{"compound": "monoclinic Ti3CN2", "space_group": "C2/m", "system": "ε_biax = -2% in the (001) plane", "method": "DFT-PBEsol", "a [Å]": 15.24, "cell parameter along the b axis [Å]": 2.936, "c-axis length [Å]": 5.231, "calculated density [g cm⁻³]": 5.505, "mean nearest-neighbour distance [Å]": 2.089, "d_min(C–first shell) [Å]": 2.084}
{"compound": "rhombohedral CuMgO2", "space_group": "R-3m", "method": "MACE-MPA-0 (machine-learned potential)", "total energy with respect to the Pm structure [meV per atom]": -16.03}
{"compound": "hexagonal ReTiS2Se2", "space_group": "P-6m2", "system": "ε_biax = -1.5% in the (0001) plane", "method": "LAK", "electronic DOS in a window of about ±0.2 eV centered on the Fermi energy [states/eV per atom]": 0.466, "spin polarisation near the Fermi level [%]": 95.82}
{"compound": "SnSSe", "system": "nanosheet", "method": "SCAN", "ionisation energy [eV]": 6.50}
{"compound": "hexagonal HfSi2", "space_group": "P6/mmm", "method": "rev-vdW-DF2", "V/N [Å³/atom]": 16.3, "lab value": "HfSi2 (Cmcm): volume = 16.23 Å³/atom (diffraction)"}
{"compound": "B2 AlNi", "system": "ε_biax = -0.75% in the (001) plane", "method": "DFT-PBEsol", "V/N [Å³/atom]": 11.7, "lab value": "unstrained AlNi (Pm-3m): volume = 11.96 Å³/atom (diffraction)"}
{"compound": "perovskite LuLaO3", "system": "ε_biax = +0.8% in the (010) plane", "method": "MACE-MPA-0 (machine-learned potential)", "energy relative to the unstrained structure [meV per atom]": 1.520, "average in-plane stress (tensile positive) [GPa]": 2.070}
{"compound": "wurtzite GaSb", "space_group": "P63mc", "system": "biaxially strained by +1% in the (0001) plane, cell otherwise fixed", "method": "DFT-r2SCAN", "wavenumber of the lowest-lying optical phonon at the Brillouin zone centre (negative if imaginary) [cm^-1]": 42.99}
{"compound": "Sc2InP3", "space_group": "P-6m2", "system": "at 5 GPa", "method": "DFT-r2SCAN", "calculated bandgap energy [eV]": 0.00}
{"compound": "SiGe2N4", "space_group": "I-42d", "method": "LDA (VWN)", "calculated bandgap energy [eV]": 2.61}
{"compound": "rhombohedral GaYO3", "space_group": "R32", "method": "MACE-MPA-0 (machine-learned potential)", "V/N [Å³/atom]": 12.5}
{"compound": "trigonal Mo3WS4Se4", "space_group": "P3m1", "system": "ε_biax = +2% in the (0001) plane", "method": "MACE-MPA-0+D3(BJ) (machine-learned potential)", "energy relative to the unstrained structure [meV per atom]": 12.76, "average in-plane stress (tensile positive) [GPa]": 5.096}
{"compound": "Co2CdZnO4", "space_group": "Cm", "method": "DFT-PBE", "remark": "not the ground state", "net magnetic moment μ [μB per atom]": 0.76}
{"compound": "Y2O3", "space_group": "R-3c", "method": "DFT-PBE", "V/N [Å³/atom]": 14.8, "lab value": "Y2O3 (Ia-3): volume = 14.87 Å³/atom (diffraction)"}
{"compound": "monoclinic Zn3Mg4O7", "space_group": "Cm", "system": "+1.5% uniaxial strain parallel to [001]", "method": "DFT-PBEsol", "a [Å]": 13.03, "cell parameter along the b axis [Å]": 2.992, "c-axis length [Å]": 7.448, "calculated density [g cm⁻³]": 5.011, "mean nearest-neighbour distance [Å]": 2.110, "d_min(Mg–first shell) [Å]": 2.099}
{"compound": "cubic Pb4C3Ge", "space_group": "P-43m", "system": "-1.5% uniaxial strain parallel to [110]", "method": "DFT-PBE", "V/N [Å³/atom]": 22.1}
{"compound": "α-Bi2SeO5", "system": "biaxially strained by +1.6% in the (001) plane, cell otherwise fixed", "method": "PBE0", "remark": "doubtful: the step to a band edge, which was taken from another method's bands, may not hold here", "calculated minimum vertical band gap [eV]": 4.884}
{"compound": "hexagonal AsNbS4", "space_group": "P-6m2", "method": "PBE+D3(BJ)", "enthalpy of formation [eV per atom]": -0.50}
{"compound": "MnP-type PdGe", "space_group": "Pnma", "method": "PW91", "electronic DOS in a window of about ±0.2 eV centered on the Fermi energy [states/eV per atom]": 0.279}
{"compound": "tetragonal Al2Ru4NbTi", "space_group": "P4/mmm", "system": "ε_biax = -1% in the (001) plane", "method": "WC", "calculated bandgap energy [eV]": 0.00}
{"compound": "hexagonal ReNbSe4", "space_group": "P-6m2", "method": "PBE+D3(BJ)", "calculated density [g cm⁻³]": 8.201, "mean nearest-neighbour distance [Å]": 2.550, "a [Å]": 3.375, "c-axis length [Å]": 12.21, "Nb-site bond length averaged over the 6 nearest neighbours [Å]": 2.581}
{"compound": "rorisite (CaFCl)", "space_group": "P4/nmm", "system": "+3.6% biaxial strain in the (100) plane", "method": "DFT (LDA)", "calculated bandgap energy [eV]": 5.40}
{"compound": "Au3Cu5Sn8", "space_group": "P-3m1", "method": "DFT-PBEsol", "a [Å]": 4.201, "c-axis length [Å]": 20.74, "calculated density [g cm⁻³]": 9.736, "mean nearest-neighbour distance [Å]": 2.638}
{"compound": "1T-TiS2", "space_group": "P-3m1", "system": "+2% biaxial strain in the (0001) plane", "method": "DFT-HSE06", "calculated minimum vertical band gap [eV]": 1.023}